IrNi3Si4 (Cc), +0.8% uniaxial strain along [001]
functional: r2SCAN meta-GGA
a-axis lattice constant: 6.520 angstrom
b: 10.57 angstrom
c lattice constant: 6.731 angstrom
ρ: 7.893 g/cm^3
nearest-neighbor distance averaged over all atoms: 2.303 angstrom
min. Ir–1NN distance: 2.345 angstrom

trigonal RbAgCl2 (P-3m1)
functional: DFT (PBE)
frequency of the lowest Γ-point optical mode (negative values denote imaginary frequencies): 37.10 cm-1

Janus SnSSe, uniaxial strain ε = +3.6% along [11-20]
functional: r²SCAN+D3(BJ)
remark: without LO-TO splitting
highest phonon wavenumber at q = 0 (without LO–TO splitting): 311 cm-1

rhombohedral GeSi3 (R3m), (0001)-plane biaxial strain: +0.75%
functional: DFT (PBEsol)
total energy per atom referenced to zero strain: 1.430 meV/atom
average of the two in-plane principal stresses (tension taken as positive): 1.515 GPa

beta-silver telluride
functional: DFT (PBEsol)
a-axis lattice constant: 7.832 angstrom
b: 4.405 angstrom
c lattice constant: 8.984 angstrom
ρ: 8.710 g/cm^3
nearest-neighbor distance averaged over all atoms: 2.823 angstrom
conventional unit cell angle β: 122.4 degrees
experimental value: a = 8.162, b = 4.467, c = 8.973 Å (monoclinic beta phase, P21/c setting, on the paper's own axes), density = 8.405 g/cm³ (III, hessite, monoclinic, 298 K, natural mineral)

molybdenum disulfide, 2D form
functional: DFT (PBE)
remark: without LO-TO splitting
highest phonon wavenumber at q = 0 (without LO–TO splitting): 457 cm-1

tetragonal lanthanum copper oxyselenide (P4/nmm)
functional: DFT (PBEsol)
calculated bandgap: 1.4 eV
experimental value: band gap = 2.8 eV (direct)

W2S3Se, sheet, +1.5% uniaxial strain along a shortest lattice vector
functional: DFT-LDA
a-axis lattice constant: 3.200 angstrom
b: 5.437 angstrom
nearest-neighbor distance averaged over all atoms: 2.398 angstrom
thickness excluding van der Waals radii: 3.257 angstrom
min. S–1NN distance: 2.372 angstrom
maximum first-shell bond length around sulfur: 2.397 angstrom

orthorhombic hafnium titanate (Pmmn), at p = 8 GPa
functional: DFT (PBEsol)
conduction-band effective mass: 0.89 m0

rhombohedral TiCr3O6 (R3)
functional: DFT-LDA
magnetic moment per atom: 0.2 μ_B/atom

BiSbSe3, 2D form
functional: DFT (PBE)
electron affinity (EA): 4.9 eV

tetragonal Hg2GeSe4 (I-4), (100)-plane biaxial strain: +1.5%
functional: DFT-LDA
volume per atom: 26 Å^3/atom
experimental value: unstrained Hg2GeSe4 (I-4): volume = 25.87 Å³/atom (150 K, diffraction)